First-principles data

r²SCAN gives TiNbWAl [P4mm] a crystal density of 8.864 g cm⁻³, a mean nearest-neighbor separation of 2.756 Å, a lattice constant a of 3.276 Å, a lattice parameter c of 6.138 Å and an average distance from the Nb site to its 14 nearest neighbors of 2.970 Å.

GGA-PBEsol gives CuIn2AsSe2 [I-4m2] (-3% biaxial strain in the (001) plane) an energy difference ΔE with respect to the unstrained lattice of 10.36 meV/atom and a mean in-plane normal stress in the tension-positive convention of -2.199 GPa.

evGW@r2SCAN predicts that LiAlSe2 (lithium aluminum selenide) [I-42d, no. 122] has a computed E_g of 4.89 eV. Experimentally, LiAlSe2 (Pna21) has a band gap of 3.6 eV (powder, optical band gap).

GGA-PBEsol predicts that intermetallic TaRhCo [P63/mmc, no. 194] (+3% (0001) biaxial strain) (remark: without LO-TO splitting) has a highest phonon wavenumber at q = 0 (without LO–TO splitting) of 283 cm-1.

MACE-MPA-0 (machine-learned potential) predicts that intermetallic BaIr2Co [R3m, no. 160] has a B_0 of 91 GPa.

r2SCAN+D4 predicts that MgCdZnS3 [Imm2] has a mean electronic dielectric constant ε_∞ of 4.823 and a mean long-wavelength refractive index of 2.196.

DFT-LDA gives CsKCd2OSe2 [Cm] a V/N of 25.6 Å3/atom.

r²SCAN gives Ruddlesden-Popper Sr2TiO4 [I4/mmm] a V/N of 13.6 Å3/atom. As measured, Sr2TiO4 (I4/mmm) has a volume of 13.58 Å³/atom (diffraction).

DD-r2SCANH gives fergusonite lutetium niobate [C2/c, no. 15] (uniaxially strained by +0.8% along [100]) a computed E_g of 6.07 eV.

r2SCAN+D3(BJ)-ATM gives Al4CO4 [Cmc21] (-2% uniaxial strain along [010]) a computed lowest direct bandgap of 4.512 eV.

HSE gives ordered Mg2Ta0.5Nb0.5N3 [C2, no. 5] (remark: doubtful: it includes the strain energy of another functional's geometry) an energy relative to the composition-weighted average of Mg2TaN3 and Mg2NbN3 in their C2/m forms of 0.295 meV/atom.

TM predicts that tantalum niobium vanadium sulfide (Ta2NbVS8) [Pmm2, no. 25] (remark: doubtful: it includes the strain energy of another functional's geometry) has an enthalpy of formation of -1.12 eV/atom.

HSE gives intermetallic MoPt2Au2 [P-3m1, no. 164] a V/N of 16.1 Å3/atom.

HSE predicts that ordered In0.25Al0.75P0.25As0.75 [Pmm2, no. 25] (uniaxial [010] strain of -3%, laterally clamped) has a computed lowest direct bandgap of 1.831 eV.

r²SCAN predicts that Mg2Si [Fm-3m] (+4.5% shear strain between [001] and [110]) has a computed E_g of 0.21 eV. Experiment gives unstrained Mg2Si (antifluorite, Fm-3m) a band gap of 0.77 eV (0 K).

r²SCAN gives NbCoGa2 [P4/mmm] (-1% uniaxial strain along [100]) a lattice parameter c of 6.699 Å, a crystal density of 8.693 g cm⁻³, a mean nearest-neighbor separation of 2.556 Å, a shortest Nb–neighbor distance in the first coordination shell of 2.829 Å, a maximum first-shell bond length around niobium of 2.900 Å and a mean transverse strain ε_trans of 0.324 %.

GGA-PBEsol predicts that AgNaSn2Cl6 [R3] has a static dielectric constant κ of 18.0.

sX-LDA gives actinium rhodium hydride (AcRhH6) [R-3m, no. 166] (biaxially strained by -3% in the (0001) plane, cell otherwise fixed) a computed E_g of 2.67 eV.

PET-OMat-S (machine-learned potential) predicts that MnRhPtAu [Pmmm] has a Θ_D (elastic) of 284.1 K.

GW (G₀W₀@r2SCAN) gives SrSbNO2 [Ima2] a computed E_g of 1.19 eV.

evGW0@r2SCAN predicts that ordered In0.25Ga0.25Al0.5Sb [P-42m, no. 111] has a computed lowest direct bandgap of 1.236 eV.

SOGGA gives MgMo2Si2 [P4/mbm] a computed E_g of 0.00 eV.

GGA-PBEsol gives potassium bismuth selenide (KBiSe2) [R3m, no. 160] a Θ_D (elastic) of 194.8 K.

GGA-PBEsol gives B7N5P2 [I-4m2, no. 119] an enthalpy of formation of -0.70 eV/atom.

HISS gives CaBa2B2Se6 [C2/m, no. 12] a computed E_g of 2.92 eV.

r²SCAN predicts that Pd3Si [C2/m] has a DOS within ~0.4 eV of E_F of 0.254 states/eV per atom.

GGA-PBEsol predicts that ordered ZnS0.25Se0.5Te0.25 [R3m, no. 160] has a Θ_D (elastic) of 271.8 K.

HSE predicts that YNbO4 (yttrium niobate) [I41/amd, no. 141] has a computed E_g of 5.64 eV. In experiments on YNbO4 (monoclinic fergusonite, C2/c), the band gap is 4.55 eV (powder, UV-vis diffuse reflectance).

r²SCAN predicts that tungsten manganese oxide (WMnO4) [Cmmm, no. 65] has a DOS within ~0.4 eV of E_F of 0.275 states/eV per atom, a frequency of the highest optical mode at Γ in the computed cell of 784.1 cm-1 and a maximum site-projected spin moment of 4.015 μ_B. Experiment gives WMnO4 (P2/c) an ordered moment of 4.42 μB (for Mn).

HSE gives iron cobalt silicide (Fe2CoSi) [F-43m, no. 216] (using the Fe2CoGe cell parameters) (remark: doubtful: the run may have ended in a false, metastable or unconverged electronic or spin state; without LO-TO splitting) a highest phonon wavenumber at q = 0 (without LO–TO splitting) of 276 cm-1.

WC predicts that ordered PtNiGe0.5Si0.5 [P4mm, no. 99] has a computed E_g of 0.00 eV.

HSE gives CsClF6 [R-3] a computed lowest direct bandgap of 4.759 eV.